Task: estimate the DFT-LDA result for bcc niobium.
Answer: mean atomic volume 17 Å³/atom
Measurements on it find a volume of 17.98 Å³/atom (diffraction).

Task: estimate the DFT (PBEsol) result for tetragonal MnCo$_{6}$Pt [P4/mmm, tetragonal] (-1% uniaxial strain along [110]) (remark: doubtful).
Answer: mean atomic volume 11 Å³/atom

Task: estimate the DFT (PBE) result for hexagonal Zr$_{3}$P$_{2}$S$_{3}$ [P-62m, hexagonal].
Answer: mean atomic volume 20 Å³/atom

Q: What does GFN1-xTB (tight binding) give for B3 aluminum arsenide (+1.2% uniaxial strain along [001])?
A: The mean atomic volume is 22 Å³/atom.
Experiment gives unstrained AlAs (F-43m) a volume of 22.67 Å³/atom (diffraction).

Task: estimate the r2SCAN meta-GGA result for tetragonal SrAuSi$_{3}$ [I4mm, tetragonal].
Answer: mean atomic volume 20 Å³/atom

Task: estimate the DFT (PBE) result for orthorhombic TaSbO$_{5}$ [Cmmm, orthorhombic] (at 20 GPa).
Answer: mean atomic volume 16 Å³/atom

Q: What does DFT-LDA give for MgZnO2 [R-3m] (-0.5% biaxial strain in the (0001) plane)?
A: The mean atomic volume is 9 Å³/atom.

Q: What does DFT (PBEsol) give for trigonal PbSi$_{3}$Ge$_{4}$ [P3m1, trigonal] (-3% biaxial strain in the (0001) plane)?
A: The mean atomic volume is 22 Å³/atom.